Simulation summary

When orthorhombic ordered LaMg₁.₅Cd₂.₅ (space group Amm2, No. 38) is calculated with DFT-PBEsol, the calculated band gap is 0.00 eV. We ran PBE0@PBE on triclinic Ge1 N4 O1 Se1 Si3 (space group P1, No. 1) and found that its calculated band gap is 5.68 eV. When rhombohedral ordered Sc₀.₈In₀.₂N (space group R-3m, No. 166) is calculated with vdW-DF-cx, the calculated band gap is 0.42 eV. Measurements on Mg0.5Zn0.5O (alloy) find a band gap of 4.5 eV (film). We ran HSE06@PBE on trigonal ordered Mg₀.₅Zn₀.₅O (space group P3m1, No. 156) (-1.5% biaxial strain parallel to (0001)) and found that its calculated band gap is 3.60 eV. In the lab, WSe2 (P63/mmc) shows a band gap of 1.2 eV (indirect). We ran optB88-vdW on 2H-WSe₂ (space group P6₃/mmc, No. 194) and found that its calculated band gap is 0.88 eV. When tetragonal N11 Na3 V6 (space group P4bm, No. 100) (12 GPa) is calculated with DFT (LDA), the calculated band gap is 0.00 eV. When unstrained Bi2 S3 (orthorhombic, Pnma) is measured, the band gap is 1.3 eV. When rhombohedral Bi2 S3 (space group R-3m, No. 166) (+1.5% (0001) biaxial strain, out-of-plane dimension fixed) is calculated with DFT (LDA), the calculated band gap is 0.59 eV. We ran DFT (LDA) on cubic Mn1 Se2 (space group Pa-3, No. 205) (AFM stacking of FM (001) layers) and found that its calculated band gap is 0.00 eV. We ran DFT-PBEsol on monoclinic Mo1 O4 Se1 (space group P2/m, No. 10) (5 GPa) and found that its calculated band gap is 0.00 eV. When rhombohedral C2 Nb1 Si1 (space group R3m, No. 160) is calculated with PBE+SOC, the calculated band gap is 0.00 eV. When rhombohedral O1 Rb2 (space group R-3m, No. 166) is calculated with GW (G₀W₀@PBE), the calculated band gap is 0.47 eV. We ran DFT-PBE on trigonal O8 Si2 Sn1 Zr1 (space group P3m1, No. 156) and found that its calculated band gap is 3.10 eV. When AgCuAl2 (space group P4mm) is calculated with DFT-PBE, the calculated band gap is 0.00 eV. We ran DFT-PBE on monoclinic ordered Na₀.₅Li₀.₅IrO₂ (space group P2/m, No. 10) (-2.4% biaxial strain parallel to (010)) and found that its calculated band gap is 1.30 eV. When trigonal In2 O4 Sn1 Zn1 (space group P-3m1, No. 164) is calculated with DFT-PBE, the calculated band gap is 0.00 eV. When orthorhombic Co1 Ni1 Pt2 (space group Pmmm, No. 47) (-1.5% biaxial strain parallel to (100)) is calculated with DFT-PBEsol, the calculated band gap is 0.00 eV.